Calculated properties

We ran r²SCAN on CuMnF$_4$ (space group P2$_1$/c) and found that its volume is 11.2 Å³ per atom.
We ran r2SCANh on LaAgO$_2$ (space group Pnma) and found that its volume is 17.2 Å³ per atom.
When AgCrSe2 (space group R3m) is calculated with GGA-PBE, the volume is 21.4 Å³ per atom. In experiments on it, the volume is 20.74 Å³/atom (300 K, diffraction).
When Na$_2$GdBiTe$_4$ (space group Cccm) is calculated with r2SCAN+rVV10, the volume is 31.6 Å³ per atom.
We ran r2SCAN+rVV10 on LiYbBi (space group P63mc) and found that its volume is 24.6 Å³ per atom.
When LuAuO2 (space group P63/mmc) is calculated with GGA-PBE, the volume is 16.1 Å³ per atom.
When LiScZn2Ge2 (space group P-3m1) is calculated with r²SCAN, the volume is 16.4 Å³ per atom.
We ran r²SCAN on SrBe(CN$_2$)$_2$ (space group Pbcn) and found that its volume is 13.0 Å³ per atom.
When CH$_2$I$_2$ (space group Fmm2) is calculated with r2SCAN+D4, the volume is 22.5 Å³ per atom.
We ran r²SCAN on Sc$_5$Ga$_3$ (space group I4/mcm) and found that its volume is 20.4 Å³ per atom.
When (C3H3N3)2(I2) (space group P-1) is calculated with r2SCAN+D4, the volume is 15.0 Å³ per atom.
When NaC8 (space group P6/mmm) is calculated with r2SCAN+rVV10, the volume is 10.5 Å³ per atom.
We ran r²SCAN on shandite-type Pd$_3$Pb$_2$S$_2$ and found that its volume is 20.8 Å³ per atom.
When CsRbPd (space group Pnma) is calculated with r²SCAN, the volume is 41.7 Å³ per atom.
When RhZn2 (space group Cmcm) is calculated with r²SCAN, the volume is 13.4 Å³ per atom.
We ran r2SCAN+U on Cs2MnO3 (space group Cmcm) and found that its volume is 19.2 Å³ per atom.
When Na$_4$SiS$_4$ (space group P-42$_1$c) is calculated with r2SCANh, the volume is 22.0 Å³ per atom.
We ran r2SCAN+rVV10 on Sn$_3$BrCl$_5$ (space group Amm2) and found that its volume is 26.3 Å³ per atom.
When K$_2$PtSb (space group Cmcm) is calculated with r2SCAN+rVV10, the volume is 30.2 Å³ per atom.
When TmScF$_6$ (space group P-6) is calculated with r²SCAN, the volume is 11.7 Å³ per atom.
We ran r²SCAN on Fe$_3$ZnN (space group R-3m) and found that its volume is 11.1 Å³ per atom.
We ran r2SCAN+D4 on AuTeI (space group P21/c) and found that its volume is 33.5 Å³ per atom. Experimentally, AuTeI (P21/c) has a volume of 32.36 Å³/atom (diffraction).
We ran r²SCAN on NaSnP (space group P6$_3$mc) and found that its volume is 25.6 Å³ per atom.
When CsTcH$_8$ (space group C2/m) is calculated with r²SCAN, the volume is 14.2 Å³ per atom.